DFT results

When MnPdO4 (space group P21/c) is calculated with r2SCAN+U, the volume is 9.8 Å³/atom. We ran MS2 on Pd7Ca (space group Fm-3m) and found that its volume is 15.5 Å³/atom. When RuSc (Pm-3m) is measured, the volume is 16.43 Å³/atom (diffraction). When B2 RuSc is calculated with revTPSS, the volume is 16.1 Å³/atom. In experiments on GaNiLa (P21/c), the volume is 20.64 Å³/atom (diffraction). We ran r2SCAN meta-GGA on GaNiLa (space group P2_1/c) and found that its volume is 20.8 Å³/atom. We ran r2SCAN+U on ZrFeSbO6 (space group P4_2nm) and found that its volume is 11.7 Å³/atom. We ran r2SCAN meta-GGA on LiFe4Ni15 (space group P4/mmm) and found that its volume is 10.8 Å³/atom. We ran r2SCAN meta-GGA on BaBS3 (space group P2_1/c) and found that its volume is 28.1 Å³/atom. When TbWB4 (space group Pbam) is calculated with r2SCAN meta-GGA, the volume is 10.6 Å³/atom. We ran r2SCAN meta-GGA on Ga3Ti5Mg (space group P6_3/mcm) and found that its volume is 16.2 Å³/atom. We ran HSE06 hybrid DFT on Hf7SiO16 (space group P1) and found that its volume is 11.2 Å³/atom. We ran r2SCAN meta-GGA on Cr4Al (space group I4/m) and found that its volume is 13.2 Å³/atom. When Zr4IrGa (space group P4/mcc) is calculated with DFT (PBEsol), the volume is 19.8 Å³/atom. We ran r2SCAN meta-GGA on ZnCdK2F6 (space group P4/mmm) and found that its volume is 15.0 Å³/atom. When GaAcO3 (space group R-3c) is calculated with r2SCAN meta-GGA, the volume is 12.3 Å³/atom. We ran r2SCAN meta-GGA on MgAgF3 (space group Imma) and found that its volume is 11.9 Å³/atom. Experimentally, ZrPtGe (Pnma) has a volume of 16.91 Å³/atom (295 K, diffraction). When ZrPtGe (space group F-43m) is calculated with HSE06 hybrid DFT, the volume is 19.4 Å³/atom. We ran r2SCAN meta-GGA on Al2CaSb2O7 (space group R32) and found that its volume is 15.2 Å³/atom. We ran r2SCAN meta-GGA on KAl3Si3O12H2 (space group Cc) and found that its volume is 11.2 Å³/atom. When TiVGeC (space group P-3m1) is calculated with r2SCAN meta-GGA, the volume is 12.5 Å³/atom. When Hf2Te3 (space group R-3) is calculated with vdW-DF-cx, the volume is 26.9 Å³/atom. We ran r2SCAN meta-GGA on K2GeTeO6 (space group R3) and found that its volume is 14.2 Å³/atom. When Sr2IrO4 (I41/acd) is measured, the volume is 13.89 Å³/atom (diffraction). We ran r2SCAN meta-GGA on distrontium iridium tetroxide (Sr2IrO4) (space group I4/mmm) and found that its volume is 13.8 Å³/atom. When Th2TiAl3 (space group R-3m) is calculated with revTPSS, the volume is 21.4 Å³/atom. In the lab, Ag3AsSe3 (R3c) shows a volume of 23.06 Å³/atom (diffraction). We ran r2SCAN meta-GGA on Ag3AsSe3 (space group R3c) and found that its volume is 23.9 Å³/atom.